Crystal, Symmetry, Case, Functional, Remark, Result, experiment
tetragonal Pd-Mn compound Pd8Mn, I4/mmm, antiferromagnetic order between adjacent (001) planes, r2SCAN, -, mean density of states in a window of roughly ±0.4 eV centred on EF 1.096 states/eV per atom; largest local spin magnetic moment μ_spin 4.124 μ_B, -
C13H11Br2N2Sb, Cm, at 8 GPa, PBEsol, without LO-TO splitting, highest optical phonon frequency at Γ 3136 1/cm, -
tetragonal Zn-Ti-In compound ZnTi4In5, P4/mmm, -, HSE06, -, mean density of states in a window of roughly ±0.2 eV centred on EF 0.487 states/eV per atom, -
monoclinic GeNi6Ru2Si3, Pm, "(100) biaxial strain, ε = +1%", PET-MAD-S 1.6 (machine-learned potential), -, strain-induced change in total energy 1.433 meV per atom; mean in-plane stress σ∥ (positive = tensile) 1.975 GPa, -
cubic Nb-Pt compound NbPt2, Fd-3m, -, HSE06, -, mean density of states in a window of roughly ±0.2 eV centred on EF 1.042 states/eV per atom; G_Hill 118.8 GPa; aggregate Young's modulus Y (VRH) 310.4 GPa; second-order elastic constant C11 376.6 GPa; second-order elastic constant C12 213.5 GPa; second-order elastic constant C44 152.7 GPa, -
orthorhombic C8H10, Pbca, "(100) biaxial strain, ε = -1.5%", r2SCAN+D3(BJ), -, lowest zone-centre optic mode frequency (negative when imaginary) 17.29 1/cm, -
Na2LiCu3C6, R32, -, r2SCAN, -, a-axis lattice constant 7.195 angstrom; c lattice constant 14.70 angstrom; density ρ 2.385 g/cm^3; mean nearest-neighbor separation 1.702 angstrom, -
tetragonal Ti2Zr2O (titanium zirconium oxide), P4/mmm, "(110) biaxial strain, ε = -1.6%", r2SCAN, -, ε⊥ (normal to the (110) plane) 1.402 %, -
hexagonal CaNi3Si2 (calcium nickel silicide), P6/mmm, -, PET-OMat-S (machine-learned potential), -, second-order elastic constant C44 76.39 GPa; Voigt-Reuss-Hill Poisson ratio ν_VRH 0.272; longitudinal acoustic velocity (polycrystalline average) 6.355 km/s; aggregate shear-wave velocity VS 3.558 km/s; θD^el 488.7 K, -
tetragonal Mn-Fe-Co-Ni compound MnFe4Co4Ni, P4mm, -, PBEsol, -, magnetic moment per atom 1.44 μB per atom, -
WSi4C5, P3m1, -, PBEsol, -, mean density of states in a window of roughly ±0.2 eV centred on EF 0.176 states/eV per atom, -
tetragonal AsCs2PSr2, P4mm, -, rMS-RPBEl, -, hole conductivity effective mass (directional harmonic mean) 1.038 m_0, -
monoclinic Sc-Co compound Sc5Co, C2/m, -, GAM, doubtful: it includes the strain energy of another functional's geometry, formation energy per atom 0.02 eV/atom, -
monoclinic GeNi2Si, P2_1/m, "(001) biaxial strain, ε = +1%", r2SCAN, -, a-axis lattice constant 5.285 angstrom; lattice parameter b 3.400 angstrom; c lattice constant 5.670 angstrom; density ρ 7.110 g/cm^3; mean nearest-neighbor separation 2.298 angstrom; shortest Si–neighbor distance in the first coordination shell 2.269 angstrom, -
KYbSe2, P63/mmc, -, PBEsol, 4f levels left out, calculated bandgap energy 1.85 eV, -
hexagonal CFKO3Sr, P-6m2, -3% biaxial (0001) strain at constant perpendicular cell length, PBEsol, -, strain-induced change in total energy 14.10 meV per atom; mean in-plane stress σ∥ (positive = tensile) -4.723 GPa, -
Sc4Ni6SnGe3, Pm, at 1.5 GPa, MACE-MPA-0 (machine-learned potential), -, volume 15.4 Å³/atom, -
Mn2In3, P4/m, on the lattice of Ti2In3, PBEsol+SOC, -, mean density of states in a window of roughly ±0.2 eV centred on EF 0.734 states/eV per atom; largest local spin magnetic moment μ_spin 3.493 μ_B; largest orbital moment magnitude on any atom 0.023 μ_B, -
tetragonal Ta-Co-Ni compound Ta2Co9Ni, P4/mmm, -, EAM (force field), -, volume 12.0 Å³/atom, -
tetragonal Ga4InPSb4, I-4, -, MACE-MPA-0 (machine-learned potential), -, formation energy per atom -0.18 eV/atom, -
Cs2NpI6, Fm-3m, -, sX-LDA, -, largest local spin magnetic moment μ_spin 3.610 μ_B, -
monoclinic InP2S6Tl, P2_1, -, HSE06, -, calculated smallest valence-to-conduction band gap at the same k-point 2.917 eV, -
orthorhombic Fe8GeSiY2, Immm, -, PET-OMat-S (machine-learned potential), -, formation energy per atom -0.26 eV/atom, -
cubic U-Ni compound UNi5, F-43m, "(111) biaxial strain, ε = +1.5%", LDA+SOC, -, volume 12.2 Å³/atom, -
CdI2-type S2Si, -, -, LDA, -, volume 17.4 Å³/atom, S2Si (I-42d): volume 21.34 Å³/atom (diffraction)
tetragonal BaZnBiSb (barium zinc bismuth antimonide), I4/mmm, -, r2SCAN-L, -, calculated bandgap energy 0.00 eV, -
orthorhombic Rh-Al compound Rh3Al, Pmmn, -, PBEsol, -, formation energy per atom -0.45 eV/atom, -
V3Mo4, I4/mmm, -, MS-PBEl, doubtful: it includes the strain energy of another functional's geometry, formation energy per atom -0.15 eV/atom, -
tetragonal Nb-Ir-Pd compound Nb5Ir4Pd, P4/mmm, -, PBEsol, -, formation energy per atom -0.51 eV/atom, -
tetragonal Au2CuSb (gold copper antimonide), P4/mmm, -, r2SCAN, -, formation energy per atom 0.11 eV/atom, -
orthorhombic Mn-Co-Ga compound Mn5Co6Ga, Cmmm, -, r2SCAN, -, lowest zone-centre optic mode frequency (negative when imaginary) 141.0 1/cm, -
hexagonal Sc-Co-In compound Sc3CoIn, P6_3/mmc, uniaxial strain ∥ [1-100]: -0.8%, r2SCAN, -, a-axis lattice constant 6.862 angstrom; c lattice constant 5.103 angstrom; density ρ 4.898 g/cm^3; mean nearest-neighbor separation 2.604 angstrom; shortest Co–neighbor distance in the first coordination shell 2.458 angstrom; longest Co–neighbour distance in the first coordination sphere 2.551 angstrom, -